Calculated properties

Task: estimate the PBE0@PBE result for Mg4Ge2SnSiN8 (P1).
Answer: calculated bandgap 4.53 eV

Task: estimate the DFT (PBE) result for rhombohedral ScSbSe2Te (R3m, no. 160).
Answer: calculated bandgap 0.50 eV

Q: What does r2SCAN meta-GGA give for the orthorhombic Al3P2As(010) surface (Imm2, no. 44) (11.8 Å thick film)?
A: The calculated bandgap is 1.42 eV.

Q: What does vdW-DF-C09 give for a (100) slab of LaGaAl (around 13 Å in thickness, indices relative to the ordered structure's axes, outermost Al exchanged for Zn)?
A: The calculated bandgap is 0.00 eV.

Task: estimate the DFT-LDA result for NaInO2 (R-3m).
Answer: calculated bandgap 2.10 eV
When it is measured, the band gap is 3.9 eV (powder).

Q: What does PBE+D3(BJ) give for corundum-type In2O3 (R-3c, no. 167)?
A: The calculated bandgap is 1.20 eV.
Measurements on it find a band gap of 3.0 eV (corundum type, approximate).

Q: What does RPBE give for the (101) surface of PtS (P42/mmc) (18.3 Å film)?
A: The calculated bandgap is 0.38 eV.
In the lab, bulk PtS (P42/mmc) shows an optical gap of 1.4 eV (at an unstated temperature, by diffuse reflectance).

Task: estimate the HSE06@PBE result for the trigonal Cd2SeTe(11-20) surface (P3m1, no. 156) (4.5 Å thick film).
Answer: calculated bandgap 2.86 eV

Task: estimate the optB86b-vdW result for the (11-20) surface of AlZr (P-6m2) (6.1 Å film).
Answer: calculated bandgap 0.00 eV
As measured, bulk AlZr (Cmcm) has a band gap of 0 eV (metallic, no gap).

Task: estimate the DFT-LDA result for a (001) slab of NiSi (approximately 8 Å thick).
Answer: calculated bandgap 0.00 eV

Q: What does PW91 give for the (001) surface of Co2SbAsS2 (P21) (17.2 Å film)?
A: The calculated bandgap is 0.30 eV.

Task: estimate the DFT (PBE) result for the tetragonal WO3(100) surface (P4/ncc, no. 130) (10.5 Å thick film).
Answer: calculated bandgap 1.40 eV
In the lab, WO3 (P21/c) shows a band gap of 2.7 eV (n-type).

Task: estimate the DFT (PBE) result for the rhombohedral CdInAlO4(11-20) surface (R3m, no. 160) (6.7 Å thick film).
Answer: calculated bandgap 1.27 eV

Q: What does HSE06@PBE give for the (111) surface of Cs2SnI6 (Fm-3m) (7.0 Å film)?
A: The calculated bandgap is 1.45 eV.

Q: What does DFT (PBEsol) give for rhombohedral Zr3Si3N8 (R3, no. 146)?
A: The calculated bandgap is 2.42 eV.

Q: What does DFT (PBEsol) give for the (110) surface plane of TiO2(B) (C2/m, no. 12) (10.7 Å thick film)?
A: The calculated bandgap is 2.80 eV.
Measurements on TiO2 (TiO2 (B), C2/m) find a band gap of 3.0 eV (n-type).